Computed values

Q: What does r²SCAN+rVV10 give for Ba3TcN3 (No. 176)?
A: The largest atomic moment is 0.28 μB, the magnetisation is 0.00 T, the size of the spin polarisation at Fermi level is 0.0 % and the lead of parallel spins over the best other order is -22 meV per magnetic atom.

Task: estimate the r2SCAN result for NpRh3 (No. 221).
Answer: largest atomic moment 2.74 μB, magnetisation 0.00 T, size of the spin polarisation at Fermi level 0.0 % and lead of parallel spins over the best other order -174 meV per magnetic atom

Q: What does r²SCAN+rVV10 give for MgMnBr6 (No. 146)?
A: The largest atomic moment is 3.16 μB, the magnetisation is 0.16 T and the lead of parallel spins over the best other order is 2.8 meV per magnetic atom.

Q: What does r²SCAN+rVV10 give for NaPr2Br6 (No. 147) (remark: 4f moments left out)?
A: The largest atomic moment is 0.08 μB, the magnetisation is 0.02 T and the size of the spin polarisation at Fermi level is 0.0 %.

Task: estimate the HSE06 result for alpha-MnTe (P63/mmc).
Answer: largest atomic moment 4.53 μB, magnetisation 0.00 T and lead of parallel spins over the best other order -100 meV per magnetic atom
Experiment gives it an ordered moment of 5 μB (NiAs type, for Mn).

Task: estimate the r²SCAN+rVV10 result for MnVTe2 (P-3m1).
Answer: largest atomic moment 4.37 μB, magnetisation 0.00 T and lead of parallel spins over the best other order -111 meV per magnetic atom
Experiment gives Mn0.5V0.5Te (alloy, NiAs type, P63/mmc) an ordered moment of 4.8 μB (for Mn, saturation moment per Mn ion, neutron diffraction).

Q: What does r²SCAN+rVV10 give for EuYbSnCl6 (No. 174) (remark: the magnetic order is undecided)?
A: The largest atomic moment is 6.87 μB, the magnetisation is 0.39 T and the lead of parallel spins over the best other order is 0.0 meV per magnetic atom.

Q: What does r2SCAN give for ThTc2 (No. 227)?
A: The largest atomic moment is 0.53 μB, the magnetisation is 0.23 T, the size of the spin polarisation at Fermi level is 25 % and the lead of parallel spins over the best other order is 20 meV per magnetic atom.

Q: What does r2SCAN give for YTcSi (No. 129)?
A: The largest atomic moment is 0.51 μB, the magnetisation is 0.04 T, the size of the spin polarisation at Fermi level is 37 % and the lead of parallel spins over the best other order is 9.8 meV per magnetic atom.

Q: What does r²SCAN+D4 give for vanadyl hydroxide (No. 63)?
A: The largest atomic moment is 0.78 μB, the magnetisation is 0.00 T and the lead of parallel spins over the best other order is -8.9 meV per magnetic atom.

Q: What does r2SCAN give for LaNiPb (P63/mmc)?
A: The largest atomic moment is 0.38 μB, the magnetisation is 0.10 T, the size of the spin polarisation at Fermi level is 27 % and the lead of parallel spins over the best other order is 5 meV per magnetic atom.

Q: What does r2SCAN give for ThMgTl (No. 189)?
A: The largest atomic moment is 0.29 μB, the magnetisation is 0.12 T, the size of the spin polarisation at Fermi level is 12 % and the lead of parallel spins over the best other order is 20 meV per magnetic atom.

Task: estimate the r2SCAN result for KFeSe2 (C2/m).
Answer: largest atomic moment 3.33 μB, magnetisation 0.00 T and lead of parallel spins over the best other order -508 meV per magnetic atom
Experiment gives KFeSe2 (C2/c) an ordered moment of 3 μB (for Fe, give or take 0.2).

Task: estimate the r2SCAN result for KCrS (No. 129).
Answer: largest atomic moment 3.65 μB, magnetisation 0.00 T and lead of parallel spins over the best other order -506 meV per magnetic atom

Task: estimate the PBEsol result for CuSn3S8 (P-3m1) (remark: the magnetic order is undecided).
Answer: largest atomic moment 0.22 μB, magnetisation 0.04 T, size of the spin polarisation at Fermi level 55 % and lead of parallel spins over the best other order 0.0 meV per magnetic atom

Q: What does r²SCAN+U+rVV10 give for Cs2HgMnCl6 (No. 225)?
A: The largest atomic moment is 4.45 μB, the magnetisation is 0.00 T and the lead of parallel spins over the best other order is -22 meV per magnetic atom.